Simulation summary

Q: What does HSE give for rock-salt InN (-1% axial strain in the [111] direction)?
A: The calculated band gap is 1.1 eV.
In the lab, unstrained InN (phase not stated) shows a band gap of 0.7 eV (typical value).

Task: estimate the r²SCAN result for ZnCd3S3Se (space group P3m1, trigonal).
Answer: calculated band gap 1.3 eV

Task: estimate the B3PW91 result for BaSeBr (space group Immm) (-4.5% uniaxial strain along [010]).
Answer: calculated band gap 2.8 eV

Q: What does BEEF-vdW give for V3Ba2O9 (space group P21, monoclinic) (+0.5% (001) biaxial strain)?
A: The calculated band gap is 0.3 eV.

Task: estimate the HISS result for ZrCa6Se8 (space group Fm-3m, cubic).
Answer: calculated band gap 3.0 eV

Task: estimate the DFT-LDA result for Ni2PtTa (space group I4/mmm, tetragonal).
Answer: calculated band gap 0.0 eV

Task: estimate the HSE result for HgGe2Sn2Te5 (space group Imm2).
Answer: calculated band gap 0.0 eV

Q: What does DD-r2SCANH+SOC give for La2MgSiO6 (space group I4/m, tetragonal) (+2.4% biaxial strain in (001), no Poisson relaxation)?
A: The calculated band gap is 5.9 eV.

Q: What does PBEsol+SOC give for MnInAl2 (space group I4/mmm)?
A: The calculated band gap is 0.0 eV.

Task: estimate the r²SCAN result for In2Al2AsSb3 (space group Pmm2).
Answer: calculated band gap 0.7 eV

Task: estimate the rMS-RPBEl result for Ga3NiMg2 (space group Pmm2, orthorhombic).
Answer: calculated band gap 0.0 eV

Task: estimate the DFT-LDA result for ZnMg3S2Te2 (space group R3m, rhombohedral).
Answer: calculated band gap 1.1 eV

Task: estimate the GGA-PBEsol result for TaTiC2 (space group P4/mmm).
Answer: calculated band gap 0.0 eV

Q: What does GGA-PBEsol give for SnHgAg2STe3 (space group Cm, monoclinic) (at 8 GPa)?
A: The calculated band gap is 0.0 eV.

Task: estimate the DD-RSH-CAM result for CaSr3S4 (space group P4/mmm).
Answer: calculated band gap 4.2 eV

Task: estimate the r2SCAN+D3(BJ)+SOC result for Zn5CdO6 (space group P3m1, trigonal).
Answer: calculated band gap 0.6 eV

Task: estimate the r2SCAN+SOC result for CsCoO2 (space group P4/nmm) (remark: not the ground state).
Answer: calculated band gap 0.8 eV

Task: estimate the HSE result for HgZnSn2Sb4 (space group I-4) (+1.5% shear strain between [110] and [001]).
Answer: calculated band gap 0.0 eV

Q: What does GGA-PBEsol give for YGaK2O4 (space group P2/m, monoclinic) (with the lattice vectors of K2GaInO4)?
A: The calculated band gap is 2.9 eV.

Q: What does DFT-LDA give for InS (space group Pnnm) (remark: doubtful: it relaxed to a cell whose proportions differ from the given one's by over 8%)?
A: The calculated band gap is 0.7 eV.
Experimentally, InS (Pnnm) has a band gap of 1.9 eV (single crystal, 300 K, optical measurements).

Task: estimate the HSE result for AuAg3CsRbAs2 (space group Cm, monoclinic) (with the lattice vectors of RbCsAg3AuP2).
Answer: calculated band gap 1.5 eV

Q: What does HSE give for W2HfSi2C5 (space group R3m, rhombohedral)?
A: The calculated band gap is 0.0 eV.

Q: What does DD-r2SCANH give for Na2TaBiO6 (space group R3) (+1.6% biaxial strain in the (10-10) plane)?
A: The calculated band gap is 3.0 eV.

Q: What does r²SCAN give for BaSr2Ca2Mg (space group I-4m2)?
A: The calculated band gap is 0.0 eV.